Calculated properties

| formula | space group | system | observed | theory | cell volume per atom [Å3/atom] |
|---|---|---|---|---|---|
| tin silicide Sn3Si | P-4m2 | - | - | GFN1-xTB (tight binding) | 31 |
| orthorhombic MgGeN2 | Pna21 | -1% biaxial strain in the (001) plane | - | PET-OMat-S+D3(BJ) (machine-learned potential) | 12 |
| Ti2AgCu3Al2 | Pm | - | - | PBE | 15 |
| tungsten molybdenum rhenium sulfide WMo2ReS8 | P-6m2 | uniaxial [11-20] strain of +2% | - | PBE+D3(BJ) | 17 |
| MgB2ZrO6 | R-3 | under biaxial strain of -2.25% in the (0001) plane | - | PBEsol | 10 |
| NbWMo2S8 | Pmm2 | -3% biaxial strain in the (010) plane | - | r²SCAN+D3(BJ) | 17 |
| CsCl-type SiRu | - | at 3 GPa | - | SevenNet-0 (machine-learned potential) | 13 |
| Zn2AsF | R3m | at 10 GPa | - | PBEsol | 14 |
| In2GaPSb2 | I-4m2 | uniaxial [001] strain of +2% | - | r2SCAN | 30 |
| Au2ClBr | I41md | -2.4% biaxial strain in the (001) plane | - | SevenNet-0+D3(BJ) (machine-learned potential) | 26 |
| TaReS2Se2 | P-6m2 | - | - | rev-vdW-DF2 | 20 |
| nickel monosilicide (NiSi) | Pmmn | uniaxial [010] strain of +2.4% | unstrained NiSi (Pnma): volume = 12.15 Å³/atom (diffraction) | PBEsol | 11 |
| L12 NbZn3 | - | - | volume = 15.22 Å³/atom (diffraction) | r2SCAN | 15 |
| Cd2OS | P3m1 | +3.6% biaxial strain in the (0001) plane | - | PET-OMat-S+D3(BJ) (machine-learned potential) | 21 |
| tin hafnium titanium oxide Sn2HfTiO6 | Amm2 | - | - | SevenNet-l3i5 (machine-learned potential) | 14 |
| strontium titanium tin oxide Sr2TiSnO6 | Fm-3m | under biaxial strain of -2% in the (001) plane | - | PET-MAD-S 1.6 (machine-learned potential) | 12 |
| PbSn3O4H6 | Fm-3m | at 12 GPa | - | PET-OMat-S+D3(BJ) (machine-learned potential) | 10 |
| molybdenum niobium sulfide MoNbS4 | P-6m2 | under biaxial strain of -1.2% in the (0001) plane | - | PBE+D3(BJ) | 18 |
| GeZnTe2 | R-3m | - | - | PBE | 25 |
| ZrV3Si4 | Pm | - | - | PET-MAD-S 1.6 (machine-learned potential) | 14 |
| HgZnTe2 | P-4m2 | -1.5% uniaxial strain along [110] | - | PET-OMat-S+D3(BJ) (machine-learned potential) | 31 |
| Mo4SSeTe6 | P3m1 | - | - | rev-vdW-DF2 | 24 |
| GeSiO4 | P2 | - | - | SevenNet-l3i5 (machine-learned potential) | 14 |
| MoCoNiSi6 | P3m1 | at 4.5 GPa | - | PBEsol | 13 |
| bismuth scandium oxide BiSc3O6 | R3 | - | - | SevenNet-0+D3(BJ) (machine-learned potential) | 13 |
| hafnium tin oxide HfSn3O8 | P-42m | - | - | r2SCAN | 11 |
| hafnium tungsten oxide HfWO5 | Pm | - | - | PBE | 14 |
| In2B2N3As | R3m | at 1 GPa | - | rev-vdW-DF2 | 12 |
| Si5C3Ge2 | R3m | under biaxial strain of -1% in the (0001) plane | - | PET-MAD-S 1.6 (machine-learned potential) | 14 |
| LaY intermetallic | P3m1 | - | - | PBE | 35 |
| hafnium titanium tungsten oxide HfTiW2O10 | Pmm2 | - | - | PBEsol | 12 |
| HgZnSiSe2S2 | P-4 | +1.5% biaxial strain in the (110) plane | - | PBEsol | 23 |